Formula, Symmetry, Case, Method, Remark, Formation energy [eV/atom], measured
Hg2SeTe, Pmc2_1, -, PET-MAD-S 1.6 (machine-learned potential), -, -0.23, -
B20 PtAl, P213, -, DFT (PBE), doubtful: it includes the strain energy of another functional's geometry, -1.03, formation enthalpy -199.9 kJ/mol (quoted from the de Boer and Pretorius compilations)
In2AlGaS2Se2, Pm, -, PBE+rVV10L, doubtful: it includes the strain energy of another functional's geometry, -0.59, -
intermetallic Ti2Ag, I4/mmm, -, PET-MAD-S 1.6 (machine-learned potential), -, -0.05, "formation enthalpy -6.901 kJ/mol (powder, direct synthesis calorimetry)"
HfZrO4 (hafnium zirconium oxide), P2_1/m, -, DFT (PBE), -, -3.45, -
Li2AgSn, Fm-3m, -, DFT (PBE), -, -0.31, -
LaLuY2O6 (lanthanum lutetium yttrium oxide), Cm, -, MACE-MPA-0+D3(BJ) (machine-learned potential), -, -3.73, -
fcc LaH3, -, -, PBE+D3(BJ), doubtful: it includes the strain energy of another functional's geometry, -0.64, -
lautite (CuAsS), -, -, DFT (PBEsol), -, -0.19, "formation enthalpy -64.11 kJ/mol (298 K, EMF with Cu+ solid electrolyte)"
NaGaGe2O6, C2/c, -, DFT (PBEsol), -, -1.86, -
Ta2WNb2MoC3N3, Cm, -, WC, doubtful: it includes the strain energy of another functional's geometry, -0.75, -
AlB2N2P, Imm2, -, PBE+D3, doubtful: it includes the strain energy of another functional's geometry, -0.71, -
W2MoGeSi5, Cm, -, PET-OMat-S (machine-learned potential), -, -0.30, -
GeCSi10, Cm, -, DFT (PBE), -, 0.10, -
orthorhombic tridymite (SiO2), C222_1, -, DFT-LDA, -, -3.00, "SiO2 (α-quartz, P3121): formation enthalpy -911 kJ/mol (298 K)"
BaSbCl, Cc, -, PET-OMAD-S (machine-learned potential), -, -1.07, -
intermetallic Ag3In, P-3m1, -, PET-OMat-S (machine-learned potential), -, 0.02, -
beta-FeB, Pnma, -, MACE-MPA-0 (machine-learned potential), -, -0.39, formation enthalpy -71.1 kJ/mol (298 K)
HfZrVN3 (hafnium zirconium vanadium nitride), P3m1, -, BLYP, doubtful: it includes the strain energy of another functional's geometry, -1.59, -
AlGa3PAs2Sb, Cm, -, DFT (PBE), -, -0.31, -
KBiS2, R-3m, -, DFT (PBE), -, -0.81, -
α-ThSiO4, -, -, LAK, -, -3.73, "formation enthalpy -2117.5 kJ/mol (thorite, 298.15 K)"
In2GaAl3N6, P31m, -, DFT (PBEsol), doubtful: it includes the strain energy of another functional's geometry, -0.74, -
Al2NP, P3m1, -, PW91, doubtful: it includes the strain energy of another functional's geometry, -0.79, -
SnGe3SSe3, R3m, "two-dimensional (2D) nanosheet, 1 layer", rev-vdW-DF2, -, -0.22, -
ScInSe3, P3m1, "sheet, 1 layer", PET-OMat-S+D3(BJ) (machine-learned potential), -, -1.01, -
monoclinic Sr2ZnWO6, -, -, RPBE, doubtful: it includes the strain energy of another functional's geometry, -2.21, -
Sn4PbGeTe6, C2/m, -, PET-OMat-S (machine-learned potential), -, -0.27, -
GaSc3N4 (gallium scandium nitride), Pm, -, optB88-vdW, doubtful: it includes the strain energy of another functional's geometry, -1.59, -
Bi5Sb3Te3Se3, Cm, -, PET-OMAD-S+D3(BJ) (machine-learned potential), -, -0.17, -
Al4In2Te3Se3, -, sheet, PET-MAD-S 1.6 (machine-learned potential), -, -0.60, -
Sb2Se3, Pnma, "sheet, 1 layer", PBE+D3(BJ), -, -0.14, -